Calculated properties

LDA run on ordered Mg0.5Zn0.5S0.875Se0.125 (Pm), neutral zinc monovacancy (site 4 of 4), 32-atom simulation cell, with respect to the elemental phases (remark: doubtful: it includes the strain energy of another functional's geometry) finished: formation energy = 4.32 eV
PET-MAD-S 1.6 (machine-learned potential) run on hexagonal WC (P-6m2), Se substituting for C, 1 in 18 finished: substitution energy = 4.16 eV
PBEsol run on Ti2WNi(110) surface (P4/mmm), thickness t = 4.4 Å (remark: doubtful) finished: density of states within about 0.2 eV of the Fermi level = 1.233 states/eV per atom
r2SCAN+D3(BJ)-ATM run on CdSnO3 (Pnma), gallium substituting for tin, 1 out of 8 finished: calculated widest gap near the Fermi level = 1.675 eV, calculated gap between filled and empty levels = 0.000 eV; vs measured: undoped CdSnO3 (Pnma): band gap = 3.0 eV (powder)
r2SCAN+D3(BJ)+SOC run on CaTiIr2Ge(100) surface (I-4m2), thickness t = 4.0 Å finished: surface energy = 1.79 J/m²
r²SCAN run on VNbO4 (C2/c), neutral vanadium monovacancy, 24 atoms/cell finished: net spin moment of the cell = 3 μB, largest spin moment on one atom = 0.837 μB
r²SCAN run on CaAgGa4 (C2/m), (110) surface, 5.1 Å film (remark: doubtful) finished: density of states within about 0.2 eV of the Fermi level = 0.372 states/eV per atom
LDA run on Sr3MgO (Pm-3m) finished: density of states within about 0.4 eV of the Fermi level = 0.690 states/eV per atom
EAM (force field) run on CoCu5Al (R3m) finished: volume = 12.4 Å³ per atom
PBEsol run on Ru2Ir2Co(11-20) surface (R3m), thickness t = 5.3 Å finished: work function = 4.84 eV
vdW-DF3-opt2 run on ordered Hf0.5Zr1.5N (Amm2), sulfur substituting for nitrogen (next to 1 Hf and 5 Zr), 1 out of 8 (remark: doubtful: it includes the strain energy of another functional's geometry) finished: substitution energy = 1.41 eV
PBEsol run on infinite-layer SrCuO2 (P4/mmm), V substituting for Sr, 1 in 8 finished: lattice constant a = 3.880 Å, lattice constant c = 3.309 Å, mean distance from the doped site to its 8 nearest neighbours = 2.206 Å, change in volume per atom = -3.604 %
r²SCAN run on Mg2MnGaN4 (Pmn21) finished: formation energy = -0.65 eV per atom
LDA run on HfAgAu3 (Amm2) finished: density of states within about 0.4 eV of the Fermi level = 0.426 states/eV per atom, energy of mixing from HfAu4 and HfAg4 in the I4/mmm structure = -23.35 meV/atom
PBEsol run on BaPdIn (P213) (remark: without LO-TO splitting) finished: highest zone-center phonon = 190 cm⁻¹
LDA run on V4C2PS (P-6m2) finished: density of states within about 0.2 eV of the Fermi level = 0.561 states/eV per atom
mBEEF run on LiZnCl3 (C2/m), neutral Xe interstitial, 30-atom cell, from the pure elements (remark: doubtful: it includes the strain energy of another functional's geometry) finished: formation energy = 2.72 eV
r²SCAN run on Na2CrF4(010) surface (P2_1/c), thickness t = 9.4 Å finished: electron affinity = 1.05 eV
HSE06 run on BaEuCu2Ga4 (Amm2) finished: formation energy = -0.38 eV per atom
HSE06 run on Cs2MnBr6 (Fm-3m) finished: lattice constant a = 10.93 Å, density = 4.074 g/cm³, mean distance to the nearest neighbour = 2.779 Å, shortest distance between two atoms = 2.467 Å
MACE-MPA-0 (machine-learned potential) run on MgZn6O7 (R3m) finished: shear modulus (Hill average) = 42.77 GPa, Young's modulus (Hill average) = 115.4 GPa, elastic constant C11 = 202.3 GPa, elastic constant C12 = 98.57 GPa, elastic constant C13 = 83.20 GPa, elastic constant C33 = 215.2 GPa
optB88-vdW run on HfZrRuRh(110) surface (F-43m), thickness t = 4.6 Å finished: density of states within about 0.2 eV of the Fermi level = 0.726 states/eV per atom
PBEsol run on Nb4CoRh3 (Fmm2) finished: volume = 15.0 Å³ per atom
r²SCAN run on K3NbSe2Te2 (Fmm2), bismuth substituting for tellurium, 1 out of 8 finished: net spin moment of the cell = 1 μB, largest spin moment on one atom = 0.346 μB